Simulation summary

Experimentally, CdSe (P63mc) has a volume of 28.05 Å³/atom (diffraction). We ran r2SCAN+rVV10 on wurtzite cadmium selenide [P6₃mc] and found that its volume is 28.4 Å³/atom.
We ran r2SCAN on Au2ThF6 [P-62m] and found that its volume is 14.8 Å³/atom.
When AlIr₂Lu₂ [Immm] is calculated with PBEsol, the volume is 18.8 Å³/atom.
When F₆Rb₃Rh [Fm3̄m] is calculated with r2SCAN+rVV10, the volume is 18.6 Å³/atom.
When AgZnP [F-43m] is calculated with HSE06, the volume is 17.9 Å³/atom.
We ran r2SCAN on Li₃PtSi [R3m] and found that its volume is 13.8 Å³/atom.
When Ga₅Zr [Cmmm] is calculated with r2SCAN, the volume is 17.3 Å³/atom.
When Cl₁₅K₆Rb₄Tl₅ [C2/m] is calculated with r2SCAN, the volume is 28.3 Å³/atom.